At the GGA-PBEsol level, HfSi5N8 [I-4] (+1% biaxial strain in the (001) plane) shows a strain-induced change in total energy of 1.620 meV per atom and a mean in-plane stress (negative in compression) of 2.694 GPa.

According to HSE03, orthorhombic LiVPO₅ [Aem2] has a maximum local spin moment of 1.029 μB.

According to SevenNet-l3i5 (machine-learned potential), tetragonal TaCrIr₆ [P4/mmm] has a G_VRH of 142.1 GPa, a Hill-averaged Young's modulus of 371.9 GPa, an elastic stiffness coefficient c11 of 538.2 GPa, an elastic stiffness coefficient c12 of 178.1 GPa, an elastic stiffness coefficient c13 of 250.9 GPa and an elastic stiffness coefficient c33 of 474.3 GPa.

According to GGA-PBEsol, tetragonal Ba₃ZnP₂O [P4/mmm] has an average electron effective mass of 0.42 m0.

At the GGA-PBEsol level, trigonal Cd₅HgS₅Te [P3m1] (under an applied pressure of 2 GPa) shows a volume of 25.3 Å³/atom.

At the HSE level, tetragonal Ga₃PBi₂ [P4/mmm] (lattice fixed to that of In₃PBi₂) shows a calculated VBM–CBM gap of 0.00 eV.

According to MACE-MPA-0 (machine-learned potential), GaAl4PSb4 [R3m] has a G_VRH of 26.35 GPa, a Hill-averaged Young's modulus of 68.49 GPa, an elastic stiffness coefficient c11 of 96.14 GPa, an elastic stiffness coefficient c12 of 39.18 GPa, an elastic stiffness coefficient c13 of 33.58 GPa and an elastic stiffness coefficient c33 of 108.4 GPa.

At the HSE12s level, tetragonal Nb₈Au [I4/mmm] shows a mean density of states in a window of roughly ±0.2 eV centred on E_F of 0.754 states/eV per atom.

At the GGA-PBEsol level, monoclinic V₃Ru₂Fe₂ [C2/m] (magnetic ordering: 120° spiral) shows a magnetization M of 0.00 μ_B/atom.

At the DFT-LDA level, gamma-molybdenum monocarbide (uniaxial [11̄00] strain of +2%, laterally clamped) shows a mean density of states in a window of roughly ±0.2 eV centred on E_F of 0.215 states/eV per atom, an average electron speed at the Fermi level of 5.687 10⁵ m/s, a strain-induced change in total energy of 8.238 meV per atom and a stress along the uniaxial loading direction (positive for tension) of 13.17 GPa.

At the r²SCAN level, La5Ag4Cd [P4/mmm] (+1% biaxial strain in the (001) plane) shows a mean density of states in a window of roughly ±0.2 eV centred on E_F of 0.914 states/eV per atom and a mean in-plane stress (negative in compression) of 0.596 GPa.

At the BEEF-vdW level, tetragonal TiNi₂Ga [P4/mmm] shows a volume of 13.2 Å³/atom. Experiment gives TiNi2Ga (Fm-3m) a volume of 12.71 Å³/atom (diffraction).